Computed values

When tetragonal CaRu₂P₂ [I4/mmm, no. 139] is calculated with r²SCAN, the formation enthalpy is -1.02 eV/atom.

When cubic HgSc₂O₄ [Fd3̄m, no. 227] is calculated with HSE, the formation enthalpy is -2.72 eV/atom.

When tetragonal KMnTe₂ [I4̄m2, no. 119] is calculated with r2SCAN+rVV10, the formation enthalpy is -0.72 eV/atom.

We ran r²SCAN on tetragonal Ba₂HfTiO₆ [P4mm, no. 99] and found that its formation enthalpy is -3.53 eV/atom.

We ran r²SCAN on hexagonal ZnS and found that its formation enthalpy is -0.98 eV/atom. Experiment gives ZnS (phase not stated) a formation enthalpy of -205.6 kJ/mol (298 K).

We ran r2SCAN+D4 on triclinic CdAlCl₄ [P1̄, no. 2] and found that its formation enthalpy is -1.58 eV/atom.

When orthorhombic Ca₂HfNF₅ [Imm2, no. 44] is calculated with r²SCAN, the formation enthalpy is -3.60 eV/atom.

We ran GGA-PBE on Ba2PtP2 [Cmc21] and found that its formation enthalpy is -1.04 eV/atom.

When hexagonal NbTc₂Ge [P6₃/mmc, no. 194] is calculated with r²SCAN, the formation enthalpy is -0.06 eV/atom.

We ran r2SCAN+rVV10 on orthorhombic CuSbSe₂ [Cmc2₁, no. 36] and found that its formation enthalpy is -0.21 eV/atom. When CuSbSe2 (Pnma) is measured, the formation enthalpy is -98.49 kJ/mol (powder, 298 K, EMF).

We ran r2SCAN+rVV10 on orthorhombic Mg₂SbN₃ [Cmcm, no. 63] and found that its formation enthalpy is -0.49 eV/atom.

We ran r²SCAN on zinc-blende MgS and found that its formation enthalpy is -1.65 eV/atom. In the lab, MgS (Fm-3m) shows a formation enthalpy of -347 kJ/mol (298 K).

When orthorhombic NaHgSb [Pnma, no. 62] is calculated with r2SCAN+rVV10, the formation enthalpy is -0.25 eV/atom.

When cubic NaLi₃PdH₄ [P4̄3m, no. 215] is calculated with r²SCAN, the formation enthalpy is -0.37 eV/atom.

When RbTlBr3 [Fm-3m] is calculated with r2SCAN+rVV10, the formation enthalpy is -1.20 eV/atom.

When Cd2Ti3O8 [C2/m] is calculated with r²SCAN, the formation enthalpy is -2.71 eV/atom.

We ran r²SCAN on orthorhombic HfOBr₂ [Immm, no. 71] and found that its formation enthalpy is -2.27 eV/atom.

When orthorhombic Ti₃W₂NiSi₃ [Amm2, no. 38] is calculated with GGA-PBE, the formation enthalpy is -0.64 eV/atom.

When monoclinic AgInSiTe₄ [Pc, no. 7] is calculated with r2SCAN+rVV10, the formation enthalpy is -0.23 eV/atom.

We ran r2SCAN+rVV10 on monoclinic K₂(HTeO₃)₂·H₂O [P2₁, no. 4] (no spin) and found that its formation enthalpy is -1.30 eV/atom.

We ran r2SCAN+rVV10 on orthorhombic Li₅Ir₂PdPt₂ [Amm2, no. 38] and found that its formation enthalpy is -0.37 eV/atom.

When NaCaP [Pmc21] is calculated with GGA-PBEsol, the formation enthalpy is -0.78 eV/atom.

When Ag2BaSnSe4 [I222] is calculated with r2SCAN+rVV10, the formation enthalpy is -0.86 eV/atom.

We ran r²SCAN on tetragonal RbPt₄Si₄ [I4/m, no. 87] and found that its formation enthalpy is -0.72 eV/atom.